{"compound": "cubic Laves phase LuAl2", "method": "PET-OMat-S (machine-learned potential)", "remark": "without LO-TO splitting", "highest zone-center phonon [cm-1]": 411}
{"compound": "austenitic Ni2MnGa", "method": "r2SCAN", "density of states within about 0.2 eV of the Fermi level [states/eV per atom]": 0.684, "mean Fermi velocity [10⁵ m/s]": 4.282, "spin polarisation near the Fermi level [%]": -49.39, "largest spin moment on one atom [μB]": 3.597, "experimental value": "ordered moment = 2.74 μB (L2_1, for Mn, extrapolated to 0 K, polarised neutron scattering)"}
{"compound": "CdSnO2", "space_group": "P4mm", "method": "PBE+D3(BJ)", "remark": "doubtful", "volume [Å³/atom]": 16.7}
{"compound": "LaYAl2O6", "space_group": "R32", "system": "ε_biax = -2% in the (0001) plane", "method": "PET-MAD-S 1.6 (machine-learned potential)", "volume [Å³/atom]": 10.2}
{"compound": "InGa2Al3P6", "space_group": "Cm", "method": "SevenNet-l3i5 (machine-learned potential)", "volume [Å³/atom]": 21.7}
{"compound": "BaPbZrSnO6", "space_group": "Pmm2", "method": "PBEsol", "electron effective mass [m_e]": 0.45}
{"compound": "anatase-type zirconium(IV) oxide", "system": "under uniaxial strain of -0.75% in the [001] direction", "method": "MACE-MPA-0 (machine-learned potential)", "volume [Å³/atom]": 14.9, "experimental value": "unstrained ZrO2 (P21/c): volume = 11.72 Å³/atom (diffraction)"}
{"compound": "WMoS4", "system": "two-dimensional structure, ε_biax = +1% in plane", "method": "PBE", "lowest optical phonon at the zone centre (negative if imaginary) [cm⁻¹]": 138.2}
{"compound": "Al4PAsSb2", "space_group": "P3m1", "method": "PBEsol", "remark": "doubtful: the gap is so narrow that the bands may be inverted", "electron effective mass [m_e]": 0.21}
{"compound": "HfSnS4", "space_group": "P-4m2", "method": "PET-MAD-S 1.6 (machine-learned potential)", "elastic constant C11 [GPa]": 66.00, "elastic constant C12 [GPa]": 151.9, "elastic constant C13 [GPa]": 44.13, "elastic constant C33 [GPa]": 68.24, "elastic constant C44 [GPa]": -53.88}
{"compound": "SnGeSeTe", "space_group": "P4mm", "system": "under uniaxial strain of +3% in the [100] direction", "method": "PBEsol", "volume [Å³/atom]": 27.3}
{"compound": "Pb3CdTe4", "space_group": "I4/mmm", "method": "GFN1-xTB (tight binding)", "energy relative to the Imma order [meV/atom]": -3.718}